Simulation summary

Formula  Space group  System  Functional  Remark  Result  experiment
(110) Hf<sub>2</sub>Au surface  I4/mmm, No. 139  film thickness 6.8 Å  PET-MAD-S 1.6 (machine-learned potential)  -  E<sub>surf</sub> 2.1 J m⁻²  -
(10-10) BiPd surface  P6<sub>3</sub>/mmc, No. 194  film thickness 7.4 Å  PET-MAD-S 1.6 (machine-learned potential)  -  E<sub>surf</sub> 0.7 J m⁻²  -
(001) MgHf<sub>2</sub>O<sub>5</sub> surface  Cmcm, No. 63  film thickness 10.5 Å  MACE-MPA-0 (machine-learned potential)  -  E<sub>surf</sub> 1.6 J m⁻²  -
MnFeNi  P3m1, No. 156  -  MACE-MPA-0 (machine-learned potential)  -  elastic stiffness coefficient c<sub>44</sub> 70.95 GPa; Poisson's ratio (Voigt–Reuss–Hill average) 0.259; longitudinal wave velocity of the polycrystalline aggregate 5.196 km/s; speed of sound (shear waves, polycrystal) 2.965 km/s; Debye temperature from elastic constants 439.4 K  -
K<sub>2</sub>BiNbO<sub>6</sub>  Fm-3m, No. 225  -  DFT-PBE  -  a-axis length 8.248 Å  -
Au3SbS3  R3c  -  HSE06@PBE  -  theoretical band-gap energy 1.4 eV  -
β-Si3N4  P63/m  C substituting for N (site 1 of 2), 1 in 16  WC  -  total spin magnetic moment of the cell 1 μB; max. atomic spin moment m<sub>s</sub> 0.238 μB  -
(010) ordered Cs<sub>0.2</sub>K<sub>0.8</sub> surface  C2/m, No. 12  film thickness 7.4 Å  DFT-r2SCAN  -  DOS(E<sub>F</sub>) 0.787 states/eV per atom  -
AuInSe<sub>2</sub>  R3m, No. 160  ultrathin sheet, 1-layer-thick film  PBE+D3(BJ)  -  formation energy from the elements -0.1 eV atom⁻¹  -
Mo<sub>4</sub>S<sub>2</sub>AsTe<sub>5</sub>  Cm, No. 8  pair in the middle configuration  r²SCAN+rVV10  doubtful  defect pairing energy (negative when pairing is favourable) 0.362 eV  -
Ti<sub>2</sub>SnO<sub>6</sub>  C222, No. 21  -  DFT-r2SCAN  doubtful: it includes the strain energy of another functional's geometry  formation energy referenced to the P6222 phases of TiO<sub>2</sub> and SnO<sub>2</sub> -11.37 meV/atom  -
FeOCl  Pmmn, No. 59  -  rVV10  not the ground state  electronic DOS in a window of about ±0.2 eV centered on the Fermi energy 0.969 states/eV per atom; spin polarization around the Fermi energy -44.26 %; max. atomic spin moment m<sub>s</sub> 3.100 μB  -
(111) bcc W surface  -  film thickness 4.6 Å  MACE-MPA-0 (machine-learned potential)  -  E<sub>surf</sub> 3.8 J m⁻²  W (Im-3m): mean surface energy 2.9 J/m² (crystal-vapour)
Cd<sub>2</sub>Zn<sub>4</sub>S<sub>3</sub>TeSe<sub>2</sub>  Cm, No. 8  -  DFT-PBE  -  formation energy referenced to the Cm phases of Cd<sub>2</sub>Zn<sub>4</sub>S<sub>3</sub>Te<sub>3</sub> and Cd<sub>2</sub>Zn<sub>4</sub>S<sub>3</sub>Se<sub>3</sub> 15.10 meV/atom  -
ordered GaTe<sub>0.75</sub>S<sub>0.25</sub>  P3m1, No. 156  substitutional bismuth impurity at the sulfur site (Bi<sub>S</sub>), substitution level 1/4  MACE-MPA-0+D3(BJ) (machine-learned potential)  -  ΔE<sub>sub</sub> 1.4 eV  -
ordered PtGe<sub>0.5</sub>Si<sub>0.5</sub>  Pmn2<sub>1</sub>, No. 31  -  DFT (LDA)  -  electronic DOS in a window of about ±0.4 eV centered on the Fermi energy 0.263 states/eV per atom  -
khatyrkite (Al<sub>2</sub>Cu)  -  (101)-oriented surface, film thickness 9.4 Å  PBE+D4  -  theoretical band-gap energy 0.0 eV  bulk Al2Cu (Al2Cu type, I4/mcm): band gap 0 eV (a metal, no gap)
(11-20) hexagonal WO<sub>3</sub> surface  P6/mmm, No. 191  film thickness 8.7 Å  DFT-PBE  -  theoretical band-gap energy 0.7 eV  WO3 (P6/mmm): band gap 2.81 eV (nanostructure, UV-vis diffuse reflectance)
(10-10) ordered PbS<sub>0.75</sub>Se<sub>0.25</sub> surface  R-3m, No. 166  film thickness 6.2 Å  PW91  -  E<sub>vac</sub> − E<sub>VBM</sub> 4.7 eV  -
hexagonal InN  -  -  MACE-MPA-0 (machine-learned potential)  -  isotropic shear modulus μ (Hill approximation) 52.08 GPa; E<sub>VRH</sub> 135.4 GPa; elastic stiffness coefficient c<sub>11</sub> 189.4 GPa; elastic stiffness coefficient c<sub>12</sub> 87.86 GPa; elastic stiffness coefficient c<sub>13</sub> 69.50 GPa; elastic stiffness coefficient c<sub>33</sub> 183.2 GPa  C12 104 GPa (298 K); InN (P63mc): C11 225 GPa (film, grazing-incidence inelastic x-ray scattering), C13 108 GPa (film, grazing-incidence inelastic x-ray scattering), C33 265 GPa (film, grazing-incidence inelastic x-ray scattering)
Ti<sub>2</sub>CuAl  P4/mmm, No. 123  neutral copper antisite on the titanium site (Cu<sub>Ti</sub>) (next to 8 Al and 4 Ti), 32-atom cell, chemical potentials of the pure elements  DFT-PBEsol  -  defect formation enthalpy ΔH<sub>f</sub> 0.7 eV  -
In<sub>4</sub>AlP<sub>3</sub>As<sub>2</sub>  R3m, No. 160  -  DFT (LDA)  -  theoretical band-gap energy 0.4 eV  -
PdNi  -  slab model of the (100) surface, ≈13-Å-thick layer, film plane {111} in the underlying cubic frame, outermost Pd exchanged for Cu  DFT-PBEsol  -  mean nearest-neighbor separation 2.483 Å; thickness excluding van der Waals radii 10.54 Å; shortest interatomic distance between a substituted site and the remainder of the film 2.535 Å  -
MgCdZn<sub>2</sub>Si<sub>2</sub>O<sub>8</sub>  C2/m, No. 12  -  PBE+D3(BJ)  doubtful: it includes the strain energy of another functional's geometry  formation energy from the elements -2.1 eV atom⁻¹  -
ZrTiVN<sub>3</sub>  P3m1, No. 156  -  DFT-PBE  -  electronic DOS in a window of about ±0.4 eV centered on the Fermi energy 0.549 states/eV per atom  -
Zr8CN7  C2/m  B substituting for N (site 3 of 4), 14.3% B  DFT-PBEsol  -  electronic DOS in a window of about ±0.4 eV centered on the Fermi energy 0.292 states/eV per atom  -
Na<sub>4</sub>Li<sub>2</sub>MnCl<sub>8</sub>  I4/mmm, No. 139  -  DFT-r2SCAN  -  max. atomic spin moment m<sub>s</sub> 4.455 μB  -
(001) rutile-type SiO<sub>2</sub> surface  -  film thickness 6.7 Å  HSE06@PBE  -  E<sub>vac</sub> − E<sub>VBM</sub> 8.2 eV  SiO2 (amorphous): ionisation energy 9.4 eV
PbSn<sub>2</sub>O<sub>3</sub>  Pmmn, No. 59  ultrathin sheet, 1-layer-thick film  HSE06@PBE  -  theoretical band-gap energy 3.5 eV  -
HfSiO<sub>4</sub>  F-43m, No. 216  -  MACE-MPA-0 (machine-learned potential)  -  formation energy from the elements -3.2 eV atom⁻¹  HfSiO4 (hafnon (zircon structure), I41/amd): formation enthalpy -2050.6 kJ/mol, or -3.5422 eV/atom (298 K, drop solution calorimetry)
TaNbC  P3m1, No. 156  neutral niobium antisite on the tantalum site (Nb<sub>Ta</sub>), 27-site supercell  WC  -  electronic DOS in a window of about ±0.4 eV centered on the Fermi energy 0.390 states/eV per atom  -
SbPO<sub>4</sub>  P2<sub>1</sub>/m, No. 11  -  PBE+D4  -  electron band mass 1.15 m0  -